monoclinic ordered Sn0.5Ge0.5S (Cm) / revPBE / polycrystalline transverse sound velocity 2.058 km/s / Debye temperature from elastic constants 234.0 K
NiPd (P4mm) / MEAM (force field) / polycrystalline transverse sound velocity 2.499 km/s / Debye temperature from elastic constants 355.4 K
monoclinic CdO6Sn5 (Cm) / DFT (LDA) / polycrystalline transverse sound velocity 1.871 km/s / Debye temperature from elastic constants 244.1 K
trigonal As5Ga6P (P3m1) / DFT (PBEsol) / polycrystalline transverse sound velocity 2.959 km/s / Debye temperature from elastic constants 347.5 K
orthorhombic titanium orthosilicate (TiSiO4) (Cmmm) / DFT (PBE) / polycrystalline transverse sound velocity 5.909 km/s / Debye temperature from elastic constants 926.3 K
GaAl4N5 (R3m) / DFT (PBEsol) / polycrystalline transverse sound velocity 5.474 km/s / Debye temperature from elastic constants 822.6 K
Te (C2/m) / DFT (LDA) / polycrystalline transverse sound velocity 1.276 km/s / Debye temperature from elastic constants 136.6 K; vs measured: Te (P3121): Debye temperature 152 K (calorimetric); Te (P3221): transverse speed of sound 1.41 km/s (polycrystal, 98% dense, ultrasonic pulse-echo)
Ge3C (P3m1) / DFT (LDA) / polycrystalline transverse sound velocity 3.223 km/s / Debye temperature from elastic constants 420.8 K